We ran PET-MAD-S 1.6 (machine-learned potential) on C1 Hf2 N1 (No. 166) (-1% equibiaxial strain in (0001)) and found that its volume is 12 Å³/atom.
When MoReTe4 (P-6m2) (at 6 GPa) is calculated with rev-vdW-DF2, the volume is 23 Å³/atom.
We ran MACE-MPA-0 (machine-learned potential) on As1 Ba8 Bi2 P1 (No. 38) and found that its volume is 42 Å³/atom.
When Dy1 Fe6 Ge6 (No. 63) is calculated with PBE, the volume is 14 Å³/atom.
When Ir5 Pt1 W6 (No. 25) is calculated with PW91, the volume is 15 Å³/atom.
We ran GFN1-xTB (tight binding) on hexagonal-diamond Ge (P63/mmc) (-0.5% uniaxial strain along [11-20]) and found that its volume is 24 Å³/atom. Experimentally, unstrained Ge (Fd-3m) has a volume of 22.64 Å³/atom (298 K, diffraction).
When Ge6 Pb1 Si5 (No. 156) (+1% strain applied along the [0001] axis) is calculated with AM05, the volume is 23 Å³/atom.
We ran vdW-DF on Cu2 In1 (No. 38) and found that its volume is 17 Å³/atom.
We ran TPSS on D023 ZrAl3 (I4/mmm) (at 8 GPa) and found that its volume is 16 Å³/atom. In experiments on ZrAl3 (I4/mmm) at ambient pressure, the volume is 17.26 Å³/atom (diffraction).
We ran PET-OMat-S (machine-learned potential) on Ge1 Ni4 Si1 (No. 26) (-1.6% equibiaxial strain in (100)) and found that its volume is 11 Å³/atom.
When Ba2 I2 S1 (No. 72) is calculated with MACE-MPA-0+D3(BJ) (machine-learned potential), the volume is 43 Å³/atom.
We ran optB88-vdW on WTiO4 (Cmmm) and found that its volume is 11 Å³/atom.
When C3 Hf1 Ta2 (No. 139) is calculated with PBE, the volume is 12 Å³/atom.
We ran PBEsol+D3 on As1 Ga2 Sb1 (No. 156) and found that its volume is 26 Å³/atom.
When Cl5 K4 Na1 (No. 87) (P = 8 GPa) is calculated with MACE-MPA-0 (machine-learned potential), the volume is 24 Å³/atom.
We ran PBEsol on Ge1 O8 Si2 Ti1 (No. 156) (P = 10 GPa) and found that its volume is 18 Å³/atom.